Q: What does r2SCAN give for FeB (Cmcm)?
A: The D(E) averaged from about 0.2 eV below to about 0.2 eV above E_F is 0.469 states/eV per atom, the average Fermi velocity is 3.893 10⁵ m/s, the spin polarization around the Fermi energy is -48.55 % and the largest on-site spin moment is 2.041 μ_B.
Experimentally, FeB (Pnma) has an ordered moment of 1.1 μB (for Fe, 4 K, magnetisation).

Task: estimate the PBEsol result for tetragonal Hf2TiRh3 (P4/mmm) (remark: without LO-TO splitting).
Answer: top zone-centre optical mode 234 cm^-1